Computed values

* Sc2CuSi3 (Fmmm), (111) slab: r2SCAN surface energy γ 1.17 J/m²
* YAl3N4 (P-43m), (110) slab: r2SCAN IP 5.20 eV
* cubic antiperovskite Ca3AuN: r2SCAN incompressibility 60 GPa
* LiAgF4 (C2/c): HSE06 calculated min. direct gap 3.52 eV
* Y3FeAl3Si2 (P-62m): PBEsol volumetric mass density 4.59 g/cm^3, energy relative to competing phases 1 meV/atom, total density of states (TDOS) at EF 0.40 per eV per atom
* NbRuBe4 (F-43m): r2SCAN E_f -0.43 eV/atom
* BaRuO4 (I41/a): r2SCAN volumetric mass density 5.01 g/cm^3, energy relative to competing phases 8 meV/atom, cohesive energy Ec 5.09 eV/atom
* CsMgI3 (P63/mmc): r2SCAN+rVV10 E_f -1.48 eV/atom
* Fe3Pt5 (Ibam): r2SCAN volumetric mass density 16.48 g/cm^3, energy relative to competing phases 15 meV/atom, cohesive energy Ec 5.60 eV/atom, total density of states (TDOS) at EF 0.52 per eV per atom
* LiAuSe2 (C2/m): r2SCAN+rVV10 E_f -0.55 eV/atom
* Ca2BiF (P2_1/c): HSE06 calculated band-gap energy 1.57 eV
* ScSbTe (Pnma): r2SCAN+rVV10 shear modulus of elasticity 40 GPa, tensile modulus 101 GPa
* NbRuB3 (Cmcm): r2SCAN E_f -0.60 eV/atom
* Cd4TeSe2S (I-42m): HSE06 calculated band-gap energy 1.56 eV
* TiGeF6 (Fm-3m): HSE06 calculated min. direct gap 4.10 eV
* Li2AgF6 (P4_2/mnm), (101) slab: r2SCAN IP 8.24 eV
* CaO3 (Aea2): HSE06 calculated band-gap energy 4.68 eV
* MnIn3 (P4_2/mnm), (102) slab: r2SCAN workfunction 4.01 eV
* β-NiZn (Pm-3m): r2SCAN average volume per atom 11.6 Å³ per atom; vs lab value: volume = 12.30 Å³/atom (diffraction)
* TaZn3 (Pm-3m): the RPA on formation and cohesion (on r2SCAN's orbitals) E_coh (RPA) 2.93 eV/atom, compound formation energy from RPA total energies -0.08 eV/atom
* Fe5Ga2Si (I4/mmm): r2SCAN incompressibility 155 GPa
* Li2SnF6 (P-31m): r2SCAN+rVV10 average volume per atom 10.4 Å³ per atom
* NiCd3 (P4_2/mnm), (221) slab, spin polarization neglected: r2SCAN surface energy γ 0.97 J/m²
* C54 TiSi2 (Fddd): r2SCAN average volume per atom 14.0 Å³ per atom; vs lab value: volume = 14.14 Å³/atom (diffraction)